B2 RuGa by r²SCAN => ΔEf -0.32 eV per atom [observed: formation enthalpy -70.8 kJ/mol (give or take 0.024, by direct synthesis calorimetry)]